Computed values

r²SCAN+rVV10 gives Ba4As3 (I-43d, #220) a formation energy per atom of -1.32 eV per atom.
r²SCAN gives TmSbO4 (P-1, #2) a lattice thermal conductivity κa at 300 K from r2SCAN BTE calculations of 5.38 W/m·K, a phonon thermal conductivity along b at 300 K from r²SCAN Boltzmann transport calculations of 4.69 W/m·K, a κL,c(300 K) from DFT (r2SCAN) + phonon BTE of 3.82 W/m·K, a phonon mean free path at 50% cumulative lattice thermal conductivity at 300 K (BTE, r2SCAN) of 41.1 nm, an isotopically pure average lattice thermal conductivity at 300 K (r2SCAN, BTE) of 4.68 W/m·K and a relative weight of four-phonon processes in the scattering of heat-conducting phonons at 300 K (r2SCAN Boltzmann transport) of 7.2 %.
r²SCAN+rVV10 gives Cd2Zn2TeS3(2 1 0) surface (C2, #5) a surface energy γ of 0.53 J/m2.
When NiSi (Pnma) is measured, the resistivity is 10.5 μΩ cm (298 K). r²SCAN gives B31 NiSi a ρ(300 K) of 9.1 μΩ-cm.
r²SCAN with the coupling to phonons predicts that Y2Ni (Pnma, #62) (spin-orbit: if heavy) has a r2SCAN electronic specific heat coefficient γ, including any spin-orbit correction of 12.48 mJ/(mol K²).
BSE on r²SCAN predicts that MgCdSn2P4 (I-4, #82) has a linear dichroism in P K-edge XAS of 0.05 Mb and an energy of the first P K-edge peak below the conduction band minimum (BSE) of 0.2 eV.
vdW-DF-cx predicts that L10 MnGa (P4/mmm) has a formation energy per atom of -0.14 eV per atom.
r²SCAN gives Ir2TiAl (I4/mmm, #139) a formation energy per atom of -1.08 eV per atom.
an optimally tuned hybrid (PBE-based, with a spin-orbit correction) predicts that chalcopyrite MgGeAs2 has an excess of the minimum direct energy gap over Eg as predicted by the optimally tuned hybrid of 0.00 eV.
r²SCAN gives La16Ni8O33 (I-4, #82) a formation energy per atom of -2.94 eV per atom.
r²SCAN gives Nb5InC2 (Immm, #71) a 1/α at 30.4 nm (TDDFT) of 5.7 nm, a 1/α at 58.4 nm (TDDFT) of 11.0 nm, a R(30.4 nm) from TDDFT of 5.12 % and a R(58.4 nm) from TDDFT of 14.0 %.
phonons at Γ and the response to a field (r²SCAN+rVV10) gives Hg2ZnTe2S (Cmc21, #36) a static dielectric constant εs (AMSET input) of 16.8 and an effective polar-optical-phonon (POP) energy of 17 meV.
HSE06 with independent particles, at 589 nm predicts that Sc2O3 (R-3c) (wavelength: 589) has a n at 589 nm (HSE06, for ħω < direct Eg) of 1.98 and an optical birefringence at λ = 589 nm calculated from HSE06 bands (provided ħω is below the direct bandgap) of 0.054.
strained cells' stresses (r²SCAN+rVV10) predicts that SbSe2 (Cmc21) has an AMSET input longitudinal modulus of 48 GPa.
Boltzmann equation in r²SCAN predicts that CuAu-I In0.5Al0.5As has a ratio of coherence conductivity κc to total lattice thermal conductivity κL at 300 K (BTE with the r2SCAN functional) of 0.20 %, a ratio of largest to smallest principal lattice thermal conductivity at 300 K from the phonon Boltzmann equation at the r²SCAN level of 1.36, a lowest directional κL at 300 K (r2SCAN) of 20.5 W/m·K, a mean phonon Γ/ω at 300 K (r2SCAN BTE) of 0.44 % and an isotropic average of the lattice thermal conductivity tensor at 300 K (Boltzmann transport, r2SCAN meta-GGA) of 25.44 W/m·K.
r²SCAN gives the (100) surface of VAl (P4/mmm) a surface energy γ of 1.94 J/m2.
r²SCAN gives Ho6TaO12 (R-3, #148) a formation energy per atom of -3.71 eV per atom.
Boltzmann equation in r²SCAN gives trirutile Bi2MgO6 a ratio of coherence conductivity κc to total lattice thermal conductivity κL at 300 K (BTE with the r2SCAN functional) of 1.82 %, a ratio of largest to smallest principal lattice thermal conductivity at 300 K from the phonon Boltzmann equation at the r²SCAN level of 1.05, a lattice thermal conductivity along the least conductive direction at 300 K (BTE, r2SCAN) of 13.27 W/m·K, a mean phonon Γ/ω at 300 K (r2SCAN BTE) of 1.22 %, an isotropic average of the lattice thermal conductivity tensor at 300 K (Boltzmann transport, r2SCAN meta-GGA) of 13.48 W/m·K and a mean phonon thermal conductivity κph at 300 K and 50 nm grain size calculated with the r2SCAN functional of 5.8 W/m·K.
r²SCAN gives Mg2Au(3 2 1) surface (I4/mcm, #140) a surface energy γ of 0.93 J/m2.
When AlBO3 (R-3c) is measured, the volume is 7.91 Å³/atom (diffraction). HSE06 predicts that calcite-type AlBO3 has a mean atomic volume of 7.9 Å³ per atom.
r²SCAN predicts that Sr2InGe (P21/m, #11) has a lowest principal value of ρe-ph at 300 K from the r2SCAN functional of 53.34 μΩ-cm, a r2SCAN electrical resistivity anisotropy ratio (max/min) of 5.61, a Ziman resistivity ρe-ph at T = 77 K (r²SCAN) of 18.53 μΩ-cm, a phonon-limited temperature coefficient of resistivity α (r2SCAN, 300 K) of 0.346 % per K, a r2SCAN Drude scattering time τ at 300 K of 12.9 fs and an intraband plasma energy at the r2SCAN level of 2.03 eV.
r²SCAN gives MgFe6Ge6 (P6/mmm) a shear modulus of 75 GPa and an E-modulus of 187 GPa.
r²SCAN with independent particles and HSE06's gap predicts that CsTeSe3 (P21/c, #14) has a difference in optical absorption threshold between polarizations of 0.31 eV, a high-frequency dielectric constant ε∞ in the independent-particle approximation of 8.73, a photovoltaic efficiency limit for an absorber thickness of 500 nm of 21.2 % and an absorption coefficient at 589 nm of 13.12 per μm.
Boltzmann equation in the hybrid HSE06, with Li's mass set to 60 predicts that LiGe2N3 (Cmc21, #36) (temperature: 300, mass of: Li, mass: 60.0) has a HSE06 Boltzmann-transport mean phonon thermal conductivity at 300 K with mass substitution on one element of 24.20 W/m·K, a lattice thermal conductivity along the most conductive direction at 300 K from the Boltzmann transport equation (HSE06, atomic mass of one element changed) of 28.70 W/m·K, a lowest directional κL at 300 K from the HSE06 phonon Boltzmann transport equation with one element's mass modified of 20.00 W/m·K, a HSE06 BTE anisotropy factor of κ_lat (max/min over directions) at T = 300 K with the mass of one atomic species changed of 1.44, an isotopically pure κ_lat at 300 K (orientational average, phonon BTE, HSE06, mass substitution on one element) of 25.94 W/m·K and a mean relative phonon linewidth at 300 K (BTE, HSE06, one element's mass changed) of 0.77 %.
r²SCAN predicts that Ag2NiO2 (C2/m, #12) has a formation energy per atom of -0.64 eV per atom.
r²SCAN gives the (102) surface of Pd5InP (P4/mmm) a surface energy γ of 1.54 J/m2.
r²SCAN predicts that ordered Cd0.8Zn0.2O(3 1 0) surface (I-4, #82) has a surface energy γ of 1.10 J/m2.
r²SCAN with independent particles and HSE06's gap, where absorption reaches 1 per μm predicts that chalcopyrite GaSb0.5As0.5 (gap: HSE06, wavelength: 589, thickness: 500) has an E(α = 1 μm⁻¹) of 1.27 eV.
r²SCAN predicts that SrAs2P (C2/m) (remark: without scattering by electrons) has a lattice thermal conductivity κa at 300 K from r2SCAN BTE calculations of 3.68 W/m·K, a phonon thermal conductivity along b at 300 K from r²SCAN Boltzmann transport calculations of 2.74 W/m·K, a κL,c(300 K) from DFT (r2SCAN) + phonon BTE of 2.10 W/m·K, an isotopically pure average lattice thermal conductivity at 300 K (r2SCAN, BTE) of 2.75 W/m·K and a LTC in the direction of easiest heat flow at 300 K from the phonon Boltzmann equation at the r2SCAN level of 3.68 W/m·K.
r²SCAN gives TaGe(1 1 1) surface (P213, #198) a surface energy γ of 2.11 J/m2.
HSEsol gives Tl2Se (P-3m1, #164) a magnetic moment of 0.00 Bohr magnetons per atom.
r²SCAN gives Ti3In2N (P4132, #213) a mean atomic volume of 15.4 Å³ per atom.